Simulation summary

PBE run on orthorhombic ordered Ta₁.₅Nb₀.₅O₅ [Pmm2], +1.5% biaxial strain in (001), no Poisson relaxation finished: direction-averaged hole mass m_h (harmonic mean) = 1.891 mₑ, ΔE vs. the undeformed cell = 6.965 meV atom⁻¹, direction-averaged in-plane stress σ_ip (positive for tension) = 6.147 GPa
PBE run on hexagonal ZnTe [P6₃mc] finished: volumetric mass density = 5.419 g/cm^3, mean nearest-neighbour distance = 2.676 Å, a-axis length = 4.362 Å, unit cell dimension c = 7.179 Å, mean Te-site bond distance (CN = 4) = 2.678 Å [experiment: a = 4.27, c = 6.99 Å (diffraction); ZnTe (cubic, F-43m): density 5.636 g/cm³ (single crystal, 298 K)]
BLYP run on FeIrNi [Imm2] (remark: not the ground state; doubtful) finished: DOS near E_F (about ±0.2 eV) = 1.413 states/eV per atom, mean magnitude of the group velocity on the Fermi surface = 2.561 10⁵ m/s
PBEsol run on hexagonal Ca₃Ag₃As₂P [P6̄2c] finished: total energy with respect to the P6̄2m-ordered phase = -4.442 meV atom⁻¹
r2SCAN run on YNbCS [R3m] finished: V/N = 15.9 A^3/atom
PBE run on BiScO3 [P4mm] finished: volumetric mass density = 6.710 g/cm^3, mean nearest-neighbour distance = 2.074 Å, a-axis length = 3.849 Å, unit cell dimension c = 5.045 Å, shortest interatomic distance involving Bi = 2.336 Å
PBE run on trigonal WVSeTe₃ [P3m1] finished: net magnetic moment μ = 0.14 Bohr magnetons per atom
PBE run on monoclinic ordered WSi₀.₅Ge₀.₅O₄ [Pm] finished: heat of formation = -1.92 eV/atom